DFT results

rVV10 gives triclinic C20H13Br2N (space group P-1, No. 2) a V/N of 11 Å³/atom.

HSE06+D3 predicts that orthorhombic bismuth(III) fluoride (space group Cmcm, No. 63) (remark: doubtful: two programs disagree under rev-vdW-DF2) has a V/N of 14 Å³/atom. Experiment gives BiF3 (Fm-3m) a volume of 12.10 Å³/atom (295 K, diffraction).

GGA-PBEsol predicts that orthorhombic FeGa2 (space group Fddd, No. 70) has a V/N of 13 Å³/atom.

r²SCAN gives tetragonal Mg3Cd2ZnTe6 (space group P-4m2, No. 115) a V/N of 33 Å³/atom.